{"formula": "Dy3Al4", "sg": "Immm", "xc": "r2SCAN meta-GGA", "bulk modulus [GPa]": 71}
{"formula": "C-type GaP3O9", "sg": "Cc", "xc": "r2SCAN meta-GGA", "density [g/cm³]": 3.31, "energy above competing phases [meV/atom]": -79, "cohesive energy [eV/atom]": 5.25}
{"formula": "Ca2MnSnO6", "sg": "P2_1/c", "case": "temperature: 300", "xc": "Boltzmann equation in the hybrid HSE06", "mean width of the phonons, as a share of their frequency, at 300 K by the Boltzmann equation in HSE06 [%]": 1.81, "share of the lattice thermal conductivity that is tunnelling between modes at 300 K by the Boltzmann equation in HSE06 [%]": 9.11}
{"formula": "ordered Ge0.25Si0.75", "sg": "I-42d", "xc": "an independent-particle absorption spectrum (r2SCAN, shifted to G0W0's gap)", "remark": "by direct transitions alone, 1.50 eV above the indirect gap", "photon energy at which absorption reaches 1 per μm [eV]": 2.75}
{"formula": "FeCoNi3", "sg": "Cmcm", "xc": "r2SCAN meta-GGA", "energy of formation [eV/atom]": -0.1}
{"formula": "Co2Si-type Sr2Ge", "xc": "HSE06 hybrid DFT", "computed band gap [eV]": 0.8}
{"formula": "(100) SnS2O6F2 surface", "sg": "P2_1/c", "xc": "r2SCAN meta-GGA", "surface energy [J/m2]": 0.1}
{"formula": "Sc3ZnC", "sg": "Imma", "xc": "HSE06, intrinsic part, bands filled at 300 K", "spin Hall conductivity in HSE06 [ħ/e S/cm]": 52, "spin Hall conductivity in HSE06 with the spin along its own flow [ħ/e S/cm]": 45}
{"formula": "Pb2B2O5", "sg": "P1", "xc": "r2SCAN meta-GGA", "electronic permittivity by r2SCAN": 4.27}
{"formula": "parkerite-type Ni3Bi2Se2", "xc": "r2SCAN+rVV10", "density [g/cm³]": 9.34, "energy above competing phases [meV/atom]": -13, "cohesive energy [eV/atom]": 3.85, "states at Fermi level [per eV per atom]": 0.31, "measured": "density 9.21 g/cm³ (Bi2Ni3S2 type (parkerite), single crystal, X-ray density, X-ray diffraction)"}
{"formula": "TiSn2O4", "sg": "P4_2/mbc", "xc": "HSE06 hybrid DFT", "computed band gap [eV]": 2.0, "measured": "optical gap 1.5 eV (roughly, the onset of the photovoltage, at an unstated temperature, by surface photovoltage spectroscopy, on a powder)"}
{"formula": "Sc3PtCu2", "sg": "P-3m1", "xc": "DFT (PBEsol)", "shear modulus [GPa]": 44, "Young's modulus [GPa]": 118}
{"formula": "ThNiSn", "sg": "F-43m", "xc": "phonons at Γ and the response to a field (r2SCAN)", "static permittivity, as AMSET was given it": 30.5, "polar phonon's effective energy [meV]": 20}
{"formula": "Nb5W3", "sg": "P4/mmm", "xc": "r2SCAN meta-GGA", "net moment [μB/atom]": 0.0}
{"formula": "Al2TcCl6", "sg": "Fm-3m", "xc": "HSE06 hybrid DFT", "computed least direct gap [eV]": 2.26}
{"formula": "Ga2SnTe", "sg": "I-42d", "xc": "HSE06 hybrid DFT", "birefringence at 193 nm on HSE06's bands": 0.155, "refractive index at 193 nm on HSE06's bands": 1.11}
{"formula": "Cu4TiS4", "sg": "I-42m", "xc": "TASK", "computed excess of the least direct gap over the band gap in TASK [eV]": 0.29}
{"formula": "BaCdOTe", "sg": "P6_3mc", "xc": "r2SCAN meta-GGA", "bulk modulus [GPa]": 43}
{"formula": "PaPt2Al", "sg": "P63/mmc", "case": "(10-13) surface", "xc": "r2SCAN meta-GGA", "work function [eV]": 3.7}
{"formula": "Ba3Hf2O7", "sg": "I4/mmm", "xc": "AMSET without the carriers' screening of phonons (r2SCAN's bands fitted to HSE06's, with spin-orbit coupling)", "mobility of electrons at 900 K by AMSET [cm²/(V s)]": 3, "peak power factor with electrons at 900 K by AMSET [μW/(cm K²)]": 6.3, "Seebeck coefficient with 10¹⁹ electrons per cm³ at 900 K by AMSET [μV/K]": -476, "peak figure of merit with electrons at 900 K for an assumed lattice": 0.39, "mobility of electrons at 900 K by AMSET along the second-best axis [cm²/(V s)]": 4, "rate at which polar phonons scatter electrons in the pure crystal at 900 K [per ps]": 703.0}
{"formula": "NaPb4S5", "sg": "Immm", "xc": "r2SCAN+rVV10", "spin polarisation of the current, negative for the minority spin [%]": 0.00, "root-mean-square Fermi velocity [10⁵ m/s]": 4.03, "lowest plasma frequency of any direction [eV]": 1.54, "resistivity times mean free path [10⁻¹⁶ Ω m²]": 34.6, "resistivity times mean free path, along the best axis [10⁻¹⁶ Ω m²]": 17.8, "resistivity times mean free path, along the worst axis [10⁻¹⁶ Ω m²]": 79.9}
{"formula": "β-CuB4O7", "xc": "r2SCAN+U with independent particles and r2SCAN+U's gap", "electronic permittivity by independent particles": 3.39, "absorption coefficient at 589 nm [per μm]": 0.00, "limiting solar efficiency of a film 50 nm thick [%]": 2.4}
{"formula": "La4N3H", "sg": "Cmmm", "xc": "r2SCAN meta-GGA", "density [g/cm³]": 6.77, "energy above competing phases [meV/atom]": 23, "cohesive energy [eV/atom]": 5.35, "states at Fermi level [per eV per atom]": 0.40}
{"formula": "(101) MgBe2Te3 surface", "sg": "Cc", "xc": "r2SCAN+rVV10", "surface energy [J/m2]": 0.5}